DFT results

Crystal	Space group	System	measured	Functional	Result
Sc4PdAg2Ga	R-3m	-	-	MACE-MPA-0 (machine-learned potential)	heat of formation -0.53 eV/atom
ZrZnPbAl	Pmmm	-	-	r2SCAN	heat of formation -0.16 eV/atom
MgZrIrCo	P-43m	-	-	MACE-MPA-0 (machine-learned potential)	atomic volume 16.2 Å³/atom
C5H13Cl3N2Zn	P21	at 8 gigapascals	C5H13Cl3N2Zn (P21) at ambient pressure: volume 11.21 Å³/atom (293 K, diffraction)	HSE06+D3	atomic volume 8.4 Å³/atom